{"compound": "copper tungsten sulfide Cu2WS4", "system": "As_S center in a sheet, dopant: As, 6.25%", "method": "HSE03", "calculated largest energy gap near the Fermi level [eV]": 1.150, "calculated HOMO-LUMO energy gap ΔEHL [eV]": 0.796, "M_tot per cell [μB]": 1, "largest on-site spin moment [μB]": 0.253}
{"compound": "Mg2GeSiN4", "space_group": "P21", "method": "HSE", "calculated largest energy gap near the Fermi level [eV]": 4.891, "calculated HOMO-LUMO energy gap ΔEHL [eV]": 4.891}
{"compound": "Al2SeS", "space_group": "P-6m2", "system": "P substituting for Se, 1 in 18", "method": "PBE+D3(BJ)", "calculated largest energy gap near the Fermi level [eV]": 0.795, "calculated HOMO-LUMO energy gap ΔEHL [eV]": 0.095}
{"compound": "BiSbTe3", "system": "ultrathin sheet", "method": "PBEsol+D3(BJ)", "calculated largest energy gap near the Fermi level [eV]": 0.724, "calculated HOMO-LUMO energy gap ΔEHL [eV]": 0.724}
{"compound": "MgCd2ZnTe4", "space_group": "I-4", "system": "neutral Cd-on-Zn antisite, 32-atom cell", "method": "GGA-PBE", "calculated largest energy gap near the Fermi level [eV]": 1.107, "calculated HOMO-LUMO energy gap ΔEHL [eV]": 1.107}
{"compound": "M'-YTaO4", "space_group": "P2/c", "system": "As_O center (3-fold site), 1 out of 16", "measured": "undoped YTaO4 (P2/c): band gap = 5.1 eV (powder, absorption edge and luminescence excitation)", "method": "HSE06@PBE", "calculated largest energy gap near the Fermi level [eV]": 1.374, "calculated HOMO-LUMO energy gap ΔEHL [eV]": 1.117, "M_tot per cell [μB]": 0.999, "largest on-site spin moment [μB]": 0.242}
{"compound": "potassium iron chloride KFeCl4", "space_group": "P21/c", "method": "PBE0", "calculated largest energy gap near the Fermi level [eV]": 4.366, "calculated HOMO-LUMO energy gap ΔEHL [eV]": 4.366, "largest on-site spin moment [μB]": 4.017}
{"compound": "ordered Hf0.5Zr0.5O2", "space_group": "P-4m2", "system": "neutral V_Zr center, 24 atoms/cell", "method": "PBE0@PBE", "calculated largest energy gap near the Fermi level [eV]": 3.217, "calculated HOMO-LUMO energy gap ΔEHL [eV]": 2.220, "M_tot per cell [μB]": 4, "largest on-site spin moment [μB]": 0.407}
{"compound": "Ti2Si3C5", "space_group": "P3m1", "method": "HSE", "calculated largest energy gap near the Fermi level [eV]": 1.754, "calculated HOMO-LUMO energy gap ΔEHL [eV]": 1.754}
{"compound": "1T-SnSe2", "space_group": "P-3m1", "system": "neutral Se-on-Sn antisite, 27-atom cell", "measured": "undoped SnSe2 (P-3m1): band gap = 1.0 eV", "method": "HSE06@PBE", "calculated largest energy gap near the Fermi level [eV]": 1.211, "calculated HOMO-LUMO energy gap ΔEHL [eV]": 1.211}
{"compound": "scandium bismuth iron oxide ScBi2FeO6", "space_group": "R3", "system": "neutral O_i center, 30 atoms/cell", "method": "GGA-PBEsol", "remark": "not the ground state", "calculated largest energy gap near the Fermi level [eV]": 0.464, "calculated HOMO-LUMO energy gap ΔEHL [eV]": 0.000}
{"compound": "magnesium zinc oxide MgZn2O3", "space_group": "P3m1", "measured": "MgZn2O3 (alloy, P63mc): band gap = 3.99 eV (film, optical transmission)", "method": "DFT-LDA", "calculated largest energy gap near the Fermi level [eV]": 1.244, "calculated HOMO-LUMO energy gap ΔEHL [eV]": 1.244}